{"compound": "dirubidium trisulfide (Rb2S3)", "space_group": "Cmc21", "method": "HSE", "computed least direct gap [eV]": 2.45}
{"compound": "O7Pa2Pb2", "space_group": "Cmmm", "method": "HSE", "computed least direct gap [eV]": 3.84, "computed band gap with spin-orbit coupling [eV]": 3.11, "density [g/cm³]": 9.72, "energy above competing phases [meV/atom]": 26}
{"compound": "Cu2GeS2Te2Zn", "space_group": "P21212", "method": "HSE", "computed least direct gap [eV]": 0.86, "computed band gap with spin-orbit coupling [eV]": 0.76}
{"compound": "hafnium disulfate (Hf(SO4)2)", "space_group": "Pnma", "method": "HSE", "computed least direct gap [eV]": 6.23}
{"compound": "Cu2CdSnSeS3", "space_group": "Cm", "method": "HSE", "computed least direct gap [eV]": 1.00, "computed band gap with spin-orbit coupling [eV]": 0.98}
{"compound": "GaO3Si", "space_group": "P-31m", "method": "HSE", "computed least direct gap [eV]": 5.22, "density [g/cm³]": 4.21, "energy above competing phases [meV/atom]": 255}
{"compound": "CdCuISe", "space_group": "Pna21", "method": "r²SCAN+rVV10", "computed least direct gap [eV]": 0.71}
{"compound": "ordered Mg0.5Cd0.5Se", "space_group": "P-4m2", "method": "HSEsol", "computed least direct gap [eV]": 2.40, "computed band gap with spin-orbit coupling [eV]": 2.26, "density [g/cm³]": 4.55, "energy above competing phases [meV/atom]": 16}
{"compound": "HgMg2Te3", "space_group": "Cc", "method": "HSE", "computed least direct gap [eV]": 2.07, "computed band gap with spin-orbit coupling [eV]": 1.79}
{"compound": "Ac3O6Tl", "space_group": "Cmc21", "method": "HSE", "computed least direct gap [eV]": 3.07, "computed band gap with spin-orbit coupling [eV]": 2.78}
{"compound": "sodium sulfocyanate (NaSCN)", "space_group": "Pnma", "method": "HSE", "computed least direct gap [eV]": 5.44}
{"compound": "lithium nickel vanadate (LiNiVO4)", "space_group": "P4122", "method": "r²SCAN+U", "computed least direct gap [eV]": 2.77}
{"compound": "CdMg2Se3", "space_group": "Cmc21", "method": "HSEsol", "computed least direct gap [eV]": 2.88, "computed band gap with spin-orbit coupling [eV]": 2.75, "density [g/cm³]": 4.15, "energy above competing phases [meV/atom]": 17}
{"compound": "In5As3S3", "space_group": "Cm", "method": "HSE", "computed least direct gap [eV]": 1.50}
{"compound": "CuHg2InS4", "space_group": "I-42m", "method": "HSE", "computed least direct gap [eV]": 0.67}
{"compound": "BeCd3O4", "space_group": "I-42m", "method": "HSE", "computed least direct gap [eV]": 1.78}
{"compound": "MgSO3", "space_group": "Pnma", "method": "HSE", "computed least direct gap [eV]": 6.68}
{"compound": "Cs2P4SnZn3", "space_group": "Cm", "method": "HSE", "computed least direct gap [eV]": 0.82}
{"compound": "CdCu2GeSeTe3", "space_group": "Cm", "method": "HSE", "computed least direct gap [eV]": 0.71, "computed band gap with spin-orbit coupling [eV]": 0.50}
{"compound": "tetradymite-type Sb2SeTe2", "method": "HSE06+D3", "computed least direct gap [eV]": 0.30, "density [g/cm³]": 6.49, "energy above competing phases [meV/atom]": -8, "experiment": "band gap = 0.34 eV (296 K, optical transmission)"}
{"compound": "BeTe4Zn3", "space_group": "I-42m", "method": "HSE", "computed least direct gap [eV]": 2.82, "computed band gap with spin-orbit coupling [eV]": 2.48}
{"compound": "AuKSe", "space_group": "Cmcm", "method": "HSE", "computed least direct gap [eV]": 3.08}
{"compound": "O4Sn2Ti", "space_group": "Pbam", "system": "non-spin-polarized", "method": "r²SCAN+rVV10", "computed least direct gap [eV]": 0.98, "experiment": "O4Sn2Ti (P42/mbc): optical gap = 1.5 eV (roughly, the onset of the photovoltage, at an unstated temperature, by surface photovoltage spectroscopy, on a powder)"}
{"compound": "CuGaO3SSr2", "space_group": "P4/nmm", "method": "HSE", "computed least direct gap [eV]": 2.18, "experiment": "band gap = 2.43 eV (powder, diffuse reflectance)"}
{"compound": "InNb3O9", "space_group": "P21", "method": "HSE", "computed least direct gap [eV]": 4.42, "computed band gap with spin-orbit coupling [eV]": 4.29}
{"compound": "spinel AgIn5S8", "method": "HSE", "computed least direct gap [eV]": 1.03, "computed band gap with spin-orbit coupling [eV]": 0.97, "density [g/cm³]": 4.85, "energy above competing phases [meV/atom]": -3, "experiment": "Ag0.5In2.5S4 (alloy, spinel, Fd-3m): density = 4.92 g/cm³ (X-ray density); AgIn5S8 (Fd-3m): band gap = 1.8 eV (300 K)"}
{"compound": "CaCeF8Li2", "space_group": "I-4", "method": "HSE", "computed least direct gap [eV]": 4.86, "computed band gap with spin-orbit coupling [eV]": 4.69}
{"compound": "F2O6S2Sn", "space_group": "P21/c", "method": "PBE0", "computed least direct gap [eV]": 6.48, "density [g/cm³]": 2.90, "energy above competing phases [meV/atom]": 11}
{"compound": "Sr4Al6O13", "space_group": "I-43m", "method": "HSE", "computed least direct gap [eV]": 4.96, "computed band gap with spin-orbit coupling [eV]": 4.92}
{"compound": "olivine FeMgO4Si", "method": "r²SCAN+U", "computed least direct gap [eV]": 3.02}
{"compound": "Al2O5Sr2", "space_group": "Pbca", "method": "HSE", "computed least direct gap [eV]": 5.91}
{"compound": "In2SnTe", "space_group": "I-42d", "method": "HSE06+D3", "computed least direct gap [eV]": 0.54, "density [g/cm³]": 5.70, "energy above competing phases [meV/atom]": 60}